Computed values

[r²SCAN+rVV10] monoclinic Cs6Au2I3Cl (C2/m, #12): gold electric field gradient (Vzz) = -1.77 ×10²¹ V/m², EFG asymmetry parameter η at the Au site = 0.03, size of the Au NMR quadrupolar coupling CQ = 23.4 MHz, frequency of the uppermost Au NQR line = 11.7 MHz
[r²SCAN+rVV10] orthorhombic Cs2HgCl4 (Pnma, #62): mercury electric field gradient (Vzz) = -8.59 ×10²¹ V/m², EFG asymmetry parameter η at the Hg site = 0.83, size of the Hg NMR quadrupolar coupling CQ = 80.4 MHz, frequency of the uppermost Hg NQR line = 44.6 MHz
[G0W0@HSE06] monoclinic KCu3S2 (C2/m, #12), r²SCAN-relaxed geometry: computed min. direct gap = 1.99 eV [experiment: band gap = 1.46 eV (powder, UV-vis absorption)]
[r²SCAN shifted to the HSE06 gap] triclinic Tl3TiOF5 (P1, #1): computed offset of the absorption onset above the band gap = 0.44 eV, ideal solar cell efficiency η (thickness L = 0.5 μm, direct absorption) = 0.0 %
[r2SCAN] tetragonal SrMg9Au2 (I41/amd, #141): gold electric field gradient (Vzz) = 8.96 ×10²¹ V/m², EFG asymmetry parameter η at the Au site = 0.63
[r²SCAN + SOC] CaFeIrP2 (I-4m2): MAE density = 1.86 MJ/m³, magnetocrystalline anisotropy energy = 0.91 meV per magnetic atom
[r2SCAN] orthorhombic Mg2Hg (Pnma, #62): mercury electric field gradient (Vzz) = 18.2 ×10²¹ V/m², EFG asymmetry parameter η at the Hg site = 0.46, size of the Hg NMR quadrupolar coupling CQ = 170 MHz, frequency of the uppermost Hg NQR line = 88.2 MHz
[r²SCAN with HSE06 band edges] Cu3VTe3S (R3m), Pm on Cu's site (remark: further charges may be stable): zero-phonon line for electron capture in charge state +1 = 0.53 eV, reorganization energy for electron capture by the q = +1 defect = 0.06 eV, peak photon energy emitted if electron capture by the +1 charge state is radiative = 0.46 eV, spectral width of the emission at T = 300 K (e⁻ capture, initial q = +1) = 0.14 eV
[r²SCAN+rVV10] rhombohedral Cs12PaO7 (R-3, #148): formation energy = -1.63 eV atom⁻¹
[r2SCAN] tetragonal YRhPtSi2 (P4/nmm, #129): rhodium electric field gradient (Vzz) = -0.43 ×10²¹ V/m², platinum electric field gradient (Vzz) = 2.05 ×10²¹ V/m², EFG asymmetry parameter η at the Pt site = 0.00
[HSE06] CoRhF6 (P-1): computed min. direct gap = 1.10 eV
[r²SCAN with HSE06 band edges] tetragonal Ba4Sn3O10 (I4/mmm, #139), Cl_{O}, Wyck. 4e, frac. coords 0 0 0.21, defect's lowest-energy growth limit (remark: further charges may be stable): defect formation energy at the valence band maximum (q = +1) = -1.25 eV, defect formation energy at the valence band maximum (q = 0) = 1.86 eV